Crystal	Symmetry	System	Method	Formation energy per atom [eV/atom]	experiment
Co5Pt2	C2/m	-	r2SCAN	-0.1	-
La2Sn3	P-1	-	r2SCAN	-0.8	-
Pr2Au5Zn5	Cmmm	-	r²SCAN+rVV10	-0.5	-
NaCuTe2	P21/c	-	r2SCAN	-0.4	-
SrPtZn	Cmcm	-	r2SCAN	-0.7	-
α-ZnMoO4	-	-	r²SCAN+U	-1.9	formation enthalpy = -1139.7 kJ/mol
AgSbTe	C2/m	-	r²SCAN+rVV10	0.0	-
Ba2AcPt	Pnma	-	r2SCAN	-0.5	-
Hf4CoGe	P4/mcc	-	r2SCAN	-0.4	-
Sr2RhCu	R3m	-	r2SCAN	-0.2	-
Ba3Y4O9	R32	-	r2SCAN	-3.5	-
Al4CON2	I-42m	-	r²SCAN+rVV10	-1.5	-
CaZrO3	R-3	-	r2SCAN	-3.6	CaZrO3 (Pnma): formation enthalpy = -1766.9 kJ/mol (298 K)
AuAlS2	P3m1	-	r2SCAN	-0.7	-
MgIn2GeN4	I-42m	-	HSE06+D3	-0.3	-
Ba7ZnW8O32	I-4	no spin	B3LYP	-2.8	-
Ta5Ga3	I4/mcm	-	PBEsol	-0.3	formation enthalpy = -226.4 kJ/mol (powder, direct synthesis calorimetry at 1373 K)
YbSn	P4/mmm	-	r2SCAN	-0.7	-
CuAlO2	R-3m	-	r2SCAN	-2.0	-
C40 CrSi2	P6222	-	LDA	-0.5	formation enthalpy = -23.1 kcal/mol (298 K)
RhSi29N40	Pm	-	r2SCAN	-1.2	-
Cu2ZnSiSeS3	P1	-	r²SCAN+rVV10	-0.6	-
Pb15OsTe24	P1	-	r²SCAN+rVV10	-0.3	-
Na2Au3Zn	R-3m	-	r²SCAN+rVV10	-0.3	-
CrZr7(P2O7)8	P-1	-	PBE0	-2.7	-
Bi2O2Se	I4/mmm	-	HSE06	-0.9	formation enthalpy = -438 kJ/mol, or -0.907 eV per atom (give or take 0.035, at 298 K, from decomposition pressures)
TiWO4	P2/m	-	r²SCAN+U	-2.6	-
MgGa2SiN4	Pmn21	-	r2SCAN	-1.0	-
cubic PbHfO3	Pm-3m	-	r²SCAN+rVV10	-2.8	-
Nb3SeI3Cl4	P3m1	-	rev-vdW-DF2	-1.1	-
Cd2Ti3O8	C2/m	-	HSE06	-2.6	-
Sc2PdGe	Fm-3m	-	r2SCAN	-0.8	-